{"compound": "Li2MgHgF6", "space_group": "R3", "system": "uniaxial strain ε = +2% along [0001]", "method": "MACE-MPA-0 (machine-learned potential)", "E(ε) − E(0) [meV/atom]": 0.875, "uniaxial stress σ (positive in tension) [GPa]": 1.152}
{"compound": "BeZn3S2Se2", "space_group": "Pm", "method": "rSCAN", "remark": "doubtful: it includes the strain energy of another functional's geometry", "E_f [eV atom⁻¹]": -0.9}
{"compound": "In2GaTeSe2", "space_group": "P3m1", "system": "uniaxial strain ε = -1.6% along [11-20]", "method": "TASK", "calculated Eg^dir [eV]": 0.757}
{"compound": "NbO (niobium(II) oxide)", "space_group": "Pm-3m", "method": "SevenNet-0 (machine-learned potential)", "remark": "without LO-TO splitting", "ω_max(Γ) [cm^-1]": 377}
{"compound": "HfMnPtRh", "space_group": "F-43m", "method": "LDA", "total magnetic moment per atom [Bohr magnetons per atom]": 1.0}
{"compound": "SrZn2AlGe", "space_group": "I4mm", "method": "HSE06", "lowest Γ-point phonon frequency excluding acoustic modes (imaginary reported as negative) [cm^-1]": 79.44}
{"compound": "BaZrCu", "space_group": "P4/nmm", "method": "r2SCAN", "atomic volume [A^3/atom]": 28}
{"compound": "BaSbO3", "space_group": "P-1", "method": "r2SCAN", "remark": "doubtful", "electron effective mass [mₑ]": 0.28}
{"compound": "Ti2MoNbRu4", "space_group": "P4/mmm", "method": "HSE06", "electronic DOS in a window of about ±0.2 eV centered on the Fermi energy [states/eV per atom]": 0.706}
{"compound": "Ca3BN3", "space_group": "P4/mmm", "method": "HSE06", "E_f [eV atom⁻¹]": -1.1}
{"compound": "La2AsTe", "space_group": "R-3m", "system": "biaxial ε∥ = +0.5%, (11-20) plane", "method": "LDA", "remark": "without LO-TO splitting", "ω_max(Γ) [cm^-1]": 182}
{"compound": "D0a NbNi3", "system": "uniaxial strain ε = +2% along [010]", "method": "r2SCAN", "atomic volume [A^3/atom]": 12, "experiment": "unstrained NbNi3 (Pmmn): volume 12.44 Å³/atom (diffraction)"}